Calculated properties

PBEsol+D3 gives cassiterite (stannic oxide) a volume of 12.4 Å³ per atom. In the lab, SnO2 (P42/mnm) shows a volume of 11.92 Å³/atom (diffraction). HISS predicts that Fr9Bi2Sb [Immm] has a calculated smallest direct gap of 0.592 eV. GGA-PBEsol predicts that ilmenite zinc tin trioxide ([0001] axis strained uniaxially by -1%) has a mean electron effective mass of 0.19 electron masses. PET-OMat-S (machine-learned potential) gives LaNiSb [P63/mmc] a volume of 23.8 Å³ per atom.